Benchmark for CsCl-type CsBr (Pm-3m)

Density: calculated: vdW-DF3-opt2 4.61 g/cm³; r²SCAN0 4.41 g/cm³; DFT-r2SCAN 4.367 g/cm³; DFT-PBEsol 4.614 g/cm³; DFT-HSE06 4.263 g/cm³; HSEsol 4.61 g/cm³; rev-vdW-DF2 4.53 g/cm³; r²SCAN+rVV10 4.57 g/cm³; DFT-PBE 4.171 g/cm³ | measured: 4.44 g/cm³ (cubic); 4.43 g/cm³ (CsCl type)
C11: calculated: LAK 34 GPa; revPBE+D3 26.2 GPa; MS2 30 GPa; HSEsol 31.9 GPa; DFT-PBEsol 31.2 GPa; DFT-PBE 26.86 GPa; BEEF-vdW 25.2 GPa; BLYP 23.7 GPa; DFT-HSE06 28.4 GPa; vdW-DF2 29.5 GPa; DFT-r2SCAN 30.64 GPa; PBE0 28.5 GPa; SCAN 31.7 GPa; DFT (LDA) 36.8 GPa | measured: 31 GPa (cesium chloride, single crystal); 34.37 GPa (single crystal, 4.2 K)
C12: calculated: DFT-HSE06 5.7 GPa; DFT-PBE 5 GPa; DFT (LDA) 13.41 GPa; rev-vdW-DF2 8.8 GPa; DFT-r2SCAN 8.01 GPa; PET-MAD-S 1.6 (machine-learned potential) 5.51 GPa; revPBE+D3 4.9 GPa; DFT-PBEsol 8.19 GPa; PBE0 5.7 GPa; r²SCANh 7.9 GPa; rVV10 11.1 GPa; RPBE 1.7 GPa; BEEF-vdW 3.9 GPa; SCAN 8.6 GPa | measured: 7.8 GPa (single crystal, 298 K, adiabatic); 8.07 GPa (CsCl type, single crystal, 298 K)